With r2SCAN, we obtain for CuAu-type CuInS2 a unit cell dimension a of 3.933 Å and a lattice constant c of 5.488 Å. Measurements on it find a = 3.932, c = 5.498 Å (single crystal, single-crystal X-ray diffraction).

With PBEsol, we obtain for hexagonal B2V a unit cell dimension a of 2.983 Å and a lattice constant c of 2.988 Å. When it is measured, a = 3.01, c = 3.07 Å (C32).

Calculations on Pt2PdAu9 (P4/mmm) with r2SCAN yield a unit cell dimension a of 4.097 Å and a lattice constant c of 12.05 Å.

With r2SCAN+D3(BJ), we obtain for NiPd3Se8 (C2/m) a unit cell dimension a of 9.795 Å, a lattice parameter b of 7.388 Å, a lattice constant c of 8.059 Å, a mass density of 7.232 g/cm^3, a mean nearest-neighbor separation of 2.447 Å and a cell angle beta (conventional cell) of 127.3 deg.

With r2SCAN, we obtain for MgP4 (P-1) a unit cell dimension a of 5.104 Å, a lattice parameter b of 5.175 Å and a lattice constant c of 7.560 Å.

Calculations on the point defect Te_Se in Bi3S3Se (P21/m) (substituted fraction x = 1/4) with r2SCAN yield a unit cell dimension a of 9.109 Å, a lattice parameter b of 3.954 Å, a lattice constant c of 11.50 Å, a mean dopant-site bond length (CN = 6) of 3.185 Å and a volume change per atom of 2.663 %.

Calculations on In3PAs2 (P63mc) with r2SCAN yield a unit cell dimension a of 4.261 Å and a lattice constant c of 21.02 Å.

Calculations on the point defect Mg_Sc (14-fold site) in PdSc2 (Fd-3m) (substituted fraction x = 1/16) with r2SCAN yield a unit cell dimension a of 12.43 Å, a mean dopant-site bond length (CN = 2) of 2.907 Å and a volume change per atom of -0.415 %.

Calculations on the point defect Ta_Zr in IrTi3Zr2 (R-3m) (substituted fraction x = 1/8) with r2SCAN yield a unit cell dimension a of 5.556 Å, a lattice constant c of 12.19 Å, a mean dopant-site bond length (CN = 16) of 3.150 Å and a volume change per atom of -1.171 %.

With r2SCAN, we obtain for the point defect Li_Si in thortveitite-type In2O7Si2 (substituted fraction x = 1/6) a unit cell dimension a of 6.578 Å, a lattice parameter b of 8.694 Å, a lattice constant c of 4.824 Å, a mean dopant-site bond length (CN = 4) of 1.797 Å and a volume change per atom of 2.118 %.

With r2SCAN, we obtain for CoCu5Ni4 (C2/m) a unit cell dimension a of 12.74 Å, a lattice parameter b of 3.561 Å, a lattice constant c of 4.986 Å, a mass density of 9.227 g/cm^3, a mean nearest-neighbor separation of 2.457 Å and a cell angle beta (conventional cell) of 103.4 deg.

With r2SCAN, we obtain for the point defect Mn_Nb in Nb3Te4 (P63/m) (substituted fraction x = 1/18) a unit cell dimension a of 10.81 Å, a lattice constant c of 3.691 Å, a mean dopant-site bond length (CN = 8) of 2.942 Å and a volume change per atom of 0.628 %.

With r2SCAN+D3(BJ), we obtain for Zr3Te2 (I4/mmm) a unit cell dimension a of 3.748 Å and a lattice constant c of 18.07 Å.

With r2SCAN, we obtain for Al7GaSb8 (P3m1) a unit cell dimension a of 4.350 Å and a lattice constant c of 28.68 Å.

Calculations on the point defect Sb_Zn in hexagonal O3TiZn (substituted fraction x = 1/8) with r2SCAN yield a unit cell dimension a of 5.120 Å, a lattice constant c of 14.00 Å, a mean dopant-site bond length (CN = 6) of 2.221 Å and a volume change per atom of 2.895 %.

Calculations on the point defect Ge_C (site 3 of 3) in C5Y4 (Pbam) (substituted fraction x = 1/20) with r2SCAN yield a unit cell dimension a of 6.525 Å, a lattice parameter b of 12.39 Å, a lattice constant c of 3.718 Å, a mean nearest-neighbor distance dNN of the dopant site of 1.853 Å and a volume change per atom of 3.752 %.

Calculations on AlIn3Sb4 (Amm2) with r2SCAN yield a unit cell dimension a of 4.575 Å, a lattice parameter b of 9.142 Å, a lattice constant c of 12.88 Å, a mass density of 5.291 g/cm^3, a mean nearest-neighbor separation of 2.757 Å and an average distance from Sb to its 4 nearest neighbors of 2.798 Å.

With r2SCAN, we obtain for Cl6Cs2MgMn (I4/mmm) a unit cell dimension a of 7.204 Å and a lattice constant c of 10.19 Å.

With r2SCAN, we obtain for AuCa5Si2 (Fmmm) a unit cell dimension a of 10.76 Å, a lattice parameter b of 10.78 Å and a lattice constant c of 15.04 Å.

With r2SCAN, we obtain for the point defect Sb_Bi in BiPd5Zn (P4/mmm) (substituted fraction x = 1/4) a unit cell dimension a of 3.957 Å, a lattice constant c of 7.557 Å, a mean dopant-site bond length (CN = 8) of 2.705 Å and a volume change per atom of -0.831 %.

With r2SCAN, we obtain for Ca2P2Sr (P-3m1) a unit cell dimension a of 4.706 Å, a lattice constant c of 7.493 Å, a mass density of 2.655 g/cm^3, a mean nearest-neighbor separation of 2.924 Å and an average distance from Sr to its 6 nearest neighbors of 3.280 Å.

Calculations on Cu2MgZn10 (P-1) with r2SCAN (remark: doubtful: the k-mesh, or the interpolation on it, may be too coarse) yield a unit cell dimension a of 5.042 Å, a lattice parameter b of 6.437 Å and a lattice constant c of 6.649 Å.

Calculations on Ba2HO6Os (Cm) with r2SCAN (remark: not the ground state) yield a unit cell dimension a of 8.006 Å, a lattice parameter b of 9.055 Å and a lattice constant c of 5.479 Å.

Calculations on Sb substituting for Sn (4-fold site) in Pt2AgSn4 (R-3m) (1 in 16) with r2SCAN yield a unit cell dimension a of 4.417 Å, a lattice constant c of 27.68 Å, a mean dopant-site bond length (CN = 4) of 2.714 Å and a volume change per atom of 0.121 %.